Computed values

1. AlNb (P213): optPBE-vdW theoretical electronic band gap 0.00 eV
2. 2H delafossite silver aluminium oxide, -1% biaxial strain in the (0001) plane: r2SCAN0 theoretical electronic band gap 3.89 eV [observed: unstrained AgAlO2 (Pna21): band gap 2.83 eV]
3. cubic YbCsCl3, +1.6% uniaxial strain along [110]: HSE06 hybrid DFT theoretical electronic band gap 3.14 eV
4. MgZr3 (P-6m2): MS-PBEl theoretical electronic band gap 0.00 eV